Q: What does harmonic transition-state theory on r2SCAN+rVV10//rev-vdW-DF2 give for the reaction HCOOH* → COOH* + H* on Mo(110) precovered with 7.1 F per nm² (1.12 nm² cell) (remark: the same calculation in rev-vdW-DF2 missed its lab check on clean surfaces' barriers; the barrier may be too high, as the path starts above the reactants' lowest state; the layer rearranges into a higher form than its reference, and a lower one may exist)?
A: The log10 of the backward rate constant in s⁻¹ (300 °C, per site at unit coverages) is 8.0.

Q: What does r2SCAN give for a Zn atom (bonded to 5 O; 3.92 Å from the defect) at an O vacancy (charge 0; the missing O was bonded to 1 In, 2 Ga and 1 Zn; nearest metals Zn at 1.5 Å, Ga at 1.7 Å, Ga at 2.3 Å, In at 2.4 Å and Ga at 3.7 Å) in InGaZnO<sub>4</sub> (amorphous, low density, 5.53 g/cm³) (remark: not checked against measurements; a learned potential made the glass; with the core hole its sign may differ)?
A: The initial-state Zn 1s binding-energy shift (relative to its element's mean in the defect-free film) is 0.07 eV and the initial-state Zn 1s binding-energy shift (relative to the same atom without the defect) is 0.01 eV.

Q: What does r2SCAN+rVV10 give for Se_S point defect in suspended monolayer 1T-ZrS<sub>2</sub> (remark: a lower bound, as the guest's own compounds aren't counted; not checked against measurements)?
A: The formation energy when neutral (Zr-rich, with Se from solid Se) is -2.24 eV and the formation energy when neutral (S-rich, with Se from solid Se) is 0.36 eV.

Q: What does r2SCAN+SOC give for hcp Pb (crystal structure from r2SCAN)?
A: The mean Fermi velocity is 11.3 ×10⁵ m/s.

Q: What does transition-state theory on HSE06-D3(BJ)//r2SCAN+rVV10 with a ωB97M-V cluster correction give for the etch step (*Si)SiF3 + *Ge-F → *Si + *Ge + SiF4(g) (SiF4 leaving, with a neighbour's F; once the site has reacted with 2 F2) on Si<sub>0.5</sub>Ge<sub>0.5</sub>(100)(2×1) with one F per dimer atom (initial bond lengths of one Si at the site: Si–F 1.56, 1.59 and 1.60 Å, Si–Si 2.34 Å, 1.22 nm² surface cell) (remark: r2SCAN+rVV10 missed its lab check on barriers; one random arrangement of the alloy)?
A: The log10 of the rate constant of crossing the barrier in s⁻¹ (25 °C) is -0.1, the log10 of the rate constant of crossing the barrier in s⁻¹ (250 °C) is 5.6 and the log10 of the rate constant of crossing the barrier in s⁻¹ (600 °C) is 8.6.

Q: What does DD-PBE0 give for an interstitial O<sub>2</sub> in amorphous InGaZnO_x (In:Ga:Zn = 1:3:2) (remark: a learned potential made the glass; not checked against measurements, and a related check on crystals missed)?
A: The standard deviation over sites beside voids of the transition level (0/-2) is 0.26 eV, the standard deviation over sites beside voids of the transition level (0/-1) is 0.37 eV and the standard deviation over sites beside voids of the transition level (-1/-2) is 0.31 eV.

Task: estimate the r2SCAN result for orthorhombic TaPd<sub>2</sub> (Immm, no. 71) (remark: not checked against measurements; the phonons aren't converged).
Answer: electron-phonon coupling constant λ 0.522, transport electron-phonon coupling constant λ_tr (along a) 0.650, transport electron-phonon coupling constant λ_tr (along b) 0.445, transport electron-phonon coupling constant λ_tr (along c) 0.437 and logarithmic average phonon energy ω_log 11.0 meV

Task: estimate the rev-vdW-DF2 result for the reaction Ta(N(CH3)2)2(NH)* + H* → Ta(N(CH3)2)(NH)* + HN(CH3)2* on N-terminated ε-TaN(10-11) (remark: this method missed its lab check; the saddle is only one stage's, and another may be higher; DFT didn't follow the whole path).
Answer: activation barrier from the separately adsorbed reactants 2.45 eV

Task: estimate the r2SCAN-D4//ωB97X-D3(BJ) result for the removal of one hydrogen atom from an isolated IrHCl2 molecule to leave IrCl2 (remark: not checked against measurements).
Answer: bond dissociation energy at 0 K 2.84 eV

Task: estimate the r2SCAN result for a lanthanum atom occupying a beryllium lattice site (LaBe) in bromellite (BeO) (remark: this charge state isn't settled).
Answer: distance from the La atom to its nearest neighbour, O (charge -3) 2.19 Å and displacement of the La atom from the lattice site (charge -3) 0.32 Å

Task: estimate the rev-vdW-DF2 result for TiZn16 (Cmcm).
Answer: volume 14.9 Å³ per atom
As measured, TiZn16 (Cmcm) has a volume of 15.28 Å³/atom (diffraction).

Task: estimate the harmonic transition-state theory on RPBE//rev-vdW-DF2 result for OSiO(ads) → SiO(ads) + O(ads) on Al-terminated γ-TiAl(110).
Answer: log10 of the forward rate constant in s⁻¹ (200 °C) 9.7, log10 of the forward rate constant in s⁻¹ (300 °C) 10.3, log10 of the forward rate constant in s⁻¹ (400 °C) 10.7 and log10 of the backward rate constant in s⁻¹ (300 °C, per site at unit coverages) 6.7

Q: What does RPBE on r2SCAN geometries give for a magnesium atom occupying a tungsten lattice site (MgW) in tetragonal WSi<sub>2</sub> (I4/mmm, no. 139) (remark: not checked against measurements; may not be converged with the cell's size)?
A: The solution energy (against bulk Mg and bulk W) is 2.81 eV.

Q: What does optB88-vdW//rev-vdW-DF2 give for the reaction CFC(O)CCO* → CFCO* + CCO* on Cu(111) (remark: not checked against measurements)?
A: The reaction energy (each species adsorbed separately) is 0.21 eV.

Task: estimate the transition-state theory on rev-vdW-DF2//r2SCAN+rVV10 result for the reaction HfCl4 → HfCl3* + Cl* at a full inhibitor layer of acetic acid (bound by AcOH + OH* → C2H3O2* + H2O; 5.7 per nm²), less one molecule per cell, on wurtzite CoO(0001) with 5.7 bridging OH per nm² (a model of cobalt's native oxide) (1.40 nm² cell, gas at 10 Pa) (remark: not checked against measurements; from a constrained structure, not a true saddle; other bonds change too; the product can fall back, so it assumes a further step that takes 1 s; this method nearly closes the oxide's gap; with estimated vibrations).
Answer: log10 of the net rate per site in s⁻¹, ignoring competing reactions (150 °C) -4.5, log10 of the net rate per site in s⁻¹, ignoring competing reactions (250 °C) -3.4 and log10 of the net rate per site in s⁻¹, ignoring competing reactions (350 °C) -3.0

Q: What does ωB97M-V//ωB97X-D3(BJ) give for the gas-phase dissociative ionization e⁻ + (CH2SiH2)2 → C2H7Si2 (SMILES [CH]1[SiH2]C[SiH2]1) + H⁺ + 2 e⁻ (parent molecule: 1,3-disilacyclobutane) (remark: not checked against measurements)?
A: The thermochemical threshold energy at 0 K is 17.64 eV.